Simulation summary

MgS₂ (space group C2/m, monoclinic) | PBEsol | density 2.419 g/cc | mean distance to the closest neighbouring atom 2.251 Å | a 6.784 Å | b-axis length 3.943 Å | cell parameter along the c axis 5.073 Å | angle β between the conventional lattice vectors a and c 116.6 degrees
WMoSe₄ (space group P6̄m2, hexagonal) | rev-vdW-DF2 | Hill shear modulus 36.41 GPa | Hill-averaged Young's modulus 87.89 GPa | second-order elastic constant C11 184.0 GPa | second-order elastic constant C12 39.92 GPa | second-order elastic constant C13 11.68 GPa
W₃NbS₄Te₄ (space group Pm, monoclinic), (010) biaxial strain, ε = +2.4% | rev-vdW-DF2 | average DOS within approximately ±0.4 eV of the Fermi level 0.353 states/eV per atom
Ge₂Y₂Te₅ (space group P3̄m1, trigonal) | rev-vdW-DF2 | average volume per atom 31 Å^3/atom
ScNbNi₂ (space group Pm, monoclinic), under uniaxial strain of -3% in the [001] direction | PBE | a 3.070 Å | b-axis length 4.169 Å | cell parameter along the c axis 4.934 Å | density 6.919 g/cc | mean distance to the closest neighbouring atom 2.582 Å | shortest Ni–neighbor distance in the first coordination shell 2.562 Å
LaNbO4 (space group P-4m2), on the lattice of LuNbO4 | HSE06@PBE | theoretical electronic band gap 2.8 eV [experiment: unstrained LaNbO4 (monoclinic fergusonite, C2/c): band gap = 4.35 eV (powder, UV-vis diffuse reflectance)]
Co₃NiSiPb (space group P3m1, trigonal), uniaxially strained by -1.5% along [0001], zero transverse strain | r2SCAN+rVV10 | average DOS within approximately ±0.2 eV of the Fermi level 0.691 states/eV per atom | degree of spin polarisation around EF -54.77 % | highest spin moment of any atom 1.352 μB
antiperovskite Fe₃PdN, +3% (001) biaxial strain, out-of-plane dimension fixed | MACE-MPA-0 (machine-learned potential) | strain energy 19.64 meV atom⁻¹ | average in-plane stress (tensile positive) 8.850 GPa
hcp Ti | r2SCAN | a 2.936 Å | cell parameter along the c axis 4.635 Å | density 4.594 g/cc | mean distance to the closest neighbouring atom 2.871 Å [experiment: a = 2.951 Å (alpha, hcp, powder, XRD), density = 4.505 g/cm³ (α, 298 K, X-ray lattice constants)]
B1 ZnO | MACE-MPA-0+D3(BJ) (machine-learned potential) | average volume per atom 10 Å^3/atom [experiment: ZnO (P63mc): volume = 11.90 Å³/atom (293 K, diffraction)]
SrPbSc₄O₈ (space group Amm2, orthorhombic) | HSE06 | theoretical Eg^dir 4.178 eV
ZrNb₃O₈ (space group Pmmm, orthorhombic) | PBEsol | average volume per atom 12 Å^3/atom
MgI2O6 (space group P21), +6.75% shear strain between [010] and [001] | MACE-MPA-0+D3(BJ) (machine-learned potential) | strain energy 6.852 meV atom⁻¹ | tangential stress 2.217 GPa
Ti2AlC MAX phase (space group P63/mmc), at 12 GPa | PBE | change in cell volume -7.191 %
corundum-type In₂O₃ (space group R3̄c, rhombohedral), (0001) biaxial strain, ε = -1% | PET-OMAD-S (machine-learned potential) (remark: without LO-TO splitting) | top zone-centre optical mode 596 cm-1 [experiment: unstrained In2O3 (R-3c): highest zone-centre phonon = 590.3 cm⁻¹ (powder, room-temperature Raman scattering)]
tetragonal Ta₅Si₃ | PBE | average DOS within approximately ±0.4 eV of the Fermi level 0.375 states/eV per atom
PtNiGe2 (space group Pmc21) | PET-OMat-S (machine-learned potential) | formation energy per atom -0.4 eV atom⁻¹
ReMoN2O2 (space group Pc), at 2 GPa | LDA | average DOS within approximately ±0.4 eV of the Fermi level 0.319 states/eV per atom
pyrite-type HInO₂ | PBEsol | average volume per atom 9 Å^3/atom [experiment: HInO2 (Pmn21): volume = 9.80 Å³/atom (diffraction)]
GaSbS3, sheet | HSE03 | theoretical Eg^dir 1.839 eV
CaSrZr₂O₆ (space group P4/mmm, tetragonal) | PBEsol (remark: doubtful) | directionally averaged hole effective mass (harmonic mean) 1.239 mₑ
Te₂MoO₉ (space group P3̄m1, trigonal), under 6 GPa pressure | HSE06@PBE | theoretical Eg^dir 2.766 eV
Hf₂TiO₆ (space group Immm, orthorhombic) | PBE | lowest zone-center optical phonon frequency (negative if imaginary) -192.6 cm-1 | average high-frequency dielectric constant 6.801 | long-wavelength index of refraction (isotropic average) 2.608
YPbNI2 (space group P-6m2) | rVV10 | average volume per atom 30 Å^3/atom